Computed values

Formula & Symmetry & System & measured & Method & Remark & Result \\
\hline
gamma-silver(I) tungstate & Fd$\bar{3}$m & - & band gap = 3.21 eV (powder, diffuse reflectance) & LDA & - & calculated smallest direct gap 1.43 eV \\
NiO & Fm-3m & - & bulk modulus = 191 GPa & PBEsol, Reuss's bound at 300 K, on the crystal relaxed again in that & - & B$_0$ 211 GPa \\
NaCl-type barium selenide & - & - & highest zone-centre phonon = 100 cm⁻¹ (infrared reflection TO mode) & rev-vdW-DF2 & without LO-TO splitting & ω$_{max}$(Γ) 108 cm^-1 \\
Tl$_2$TeI$_6$ & P2$_1$/c & - & volume = 40.12 Å³/atom (diffraction) & LAK & - & average volume per atom 44.4 Å^3/atom \\
corundum-type Co$_4$Nb$_2$O$_9$ & - & - & - & HSE06 & in its own antiferromagnetic order & net magnetic moment μ 0.00 μB per atom \\
chalcopyrite copper indium diselenide & - & - & volume = 24.29 Å³/atom (diffraction) & PBEsol & - & average volume per atom 24.1 Å^3/atom \\
nine-layer rhombohedral barium ruthenate & - & - & - & HSEsol & - & highest zone-center phonon frequency with LO-TO splitting 788 cm^-1 \\
K$_4$Nb$_2$S$_{11}$ & Pca2$_1$ & - & volume = 25.87 Å³/atom (293 K, diffraction) & rVV10 & - & average volume per atom 25.8 Å^3/atom \\
aragonite calcium carbonate & - & - & CaCO3 (R-3c): electronic permittivity = 2.63 (in the basal plane, infrared reflectance) & r2SCAN & - & electronic dielectric constant 2.76 \\
O'3-sodium nickel oxide & - & - & a = 5.319, b = 2.845, c = 5.583 Å (Rietveld refinement of powder X-ray and neutron diffraction, on the paper's own axes) & HSE06+D3 & - & unit cell dimension a 5.264 Å; length of lattice vector b 2.785 Å; unit-cell edge length c 5.500 Å; unit-cell angle β 110.73 degrees \\
MgTe$_2$O$_5$ & Pbcn & - & - & B3LYP & - & calculated electronic band gap 3.88 eV \\
full-Heusler Ru$_2$TiSi & - & - & a = 5.96 Å (L2_1, powder, XRD Rietveld refinement) & PBE & - & unit cell dimension a 5.997 Å \\
B2 RhGa & - & - & formation enthalpy = -146 kJ/mol (give or take 0.024, by direct synthesis calorimetry) & PET-OMATPES (a learned potential that was trained on r2SCAN), at its own relaxed structure and not DFT's & - & ΔE$_f$ -0.72 eV/atom \\
Ba$_4$Ru$_3$O$_{10}$ & Cmce & - & - & RPBE & - & isotropic shear modulus 34.5 GPa; Young's modulus (isotropic average) 91.1 GPa; polycrystalline Poisson's ratio ν 0.321; elastic constant C$_{11}$ 144 GPa; elastic constant C$_{12}$ 66.0 GPa; elastic constant C$_{13}$ 51.5 GPa \\
PrNi & Cmcm & - & formation enthalpy = -56.2 kJ/mol, or -0.291 eV/atom (298 K, high temperature calorimetry) & PBE+D3 & - & ΔE$_f$ -0.26 eV/atom \\
elpasolite cesium sodium iron chloride & - & - & ordered moment = 3.4 μB (for Fe, 1.5 K, neutron powder diffraction) & rVV10 & - & spin magnetic moment of Fe 3.83 μ_B \\
SrGa$_2$S$_4$ (strontium thiogallate) & Fddd & - & - & r2SCAN0 & of the electrons alone, at long wavelengths & index of refraction 2.12; n$_{max}$ − n$_{min}$ 0.189 \\
CoCO$_3$ (cobalt carbonate) & R$\bar{3}$c & - & - & optB86b-vdW & - & isotropic shear modulus 56.9 GPa; Young's modulus (isotropic average) 149 GPa; polycrystalline Poisson's ratio ν 0.309; elastic constant C$_{11}$ 248 GPa; elastic constant C$_{12}$ 114 GPa; elastic constant C$_{13}$ 82.6 GPa \\
cubic copper(I) nitride & - & structure relaxed at the r²SCAN level & Cu3N (Pm-3m): smallest direct gap = 2.15 eV (film, direct, activated reactive evaporation) & HSE06 with spin-orbit coupling & - & calculated smallest direct gap 1.60 eV \\
alpha-manganese(II) sulfide & Fm$\bar{3}$m & - & - & HSE06 & - & calculated smallest direct gap 3.53 eV \\
NaI (sodium iodide) & Fm$\bar{3}$m & - & a = 6.473 Å (diffraction) & HSE06 & - & unit cell dimension a 6.494 Å \\
CsSmGeSe$_4$ & P2$_1$2$_1$2$_1$ & structure relaxed with r2SCAN+rVV10 & band gap = 2.2 eV (orthorhombic) & PBE0 & 4f levels left out & calculated electronic band gap 3.26 eV \\
Cu$_{12}$Sb$_4$S$_{13}$ tetrahedrite & - & - & - & SCAN & - & net magnetic moment μ 0.07 μB per atom \\
inverse spinel nickel ferrite & Imma & - & NiFe2O4 (inverse spinel, Fd-3m): saturation moment per atom = 0.329 μB (0 K) & LAK & - & net magnetic moment μ 0.29 μB per atom \\
Nd$_4$InSbS$_9$ & P4$_3$2$_1$2 & - & Nd4InSbS9 (tetragonal): band gap = 2.12 eV & r2SCAN+rVV10 & 4f levels left out & calculated electronic band gap 2.54 eV \\
fcc nickel & - & - & bulk modulus = 186 GPa (300 K) & LDA & - & B$_0$ 255 GPa \\
orthorhombic LGSe & - & - & - & r2SCAN+rVV10 & - & ΔE$_f$ -1.04 eV/atom \\
cassiterite (tin dioxide) & - & - & band gap = 3.5 eV (approximate) & r2SCANh & - & calculated electronic band gap 2.79 eV \\
empressite (AgTe) & - & structure relaxed with r2SCAN+rVV10 & band gap = 0.73 eV (orthorhombic) & G₀W₀@PBE & - & calculated smallest direct gap 0.67 eV \\
BiSeI (bismuth selenoiodide) & Pnma & - & a = 8.707, b = 4.22, c = 10.584 Å (on the paper's own axes) & r2SCAN-L & - & unit cell dimension a 8.942 Å; length of lattice vector b 4.260 Å; unit-cell edge length c 11.036 Å \\
Rh & Fm-3m & - & Debye temperature = 480 K (0 K) & PBE0 & - & θ$_{Debye}$ 524 K \\
full-Heusler Co$_2$MnGe & - & - & a = 5.744 Å (Cu2MnAl type) & PBE & - & unit cell dimension a 5.735 Å \\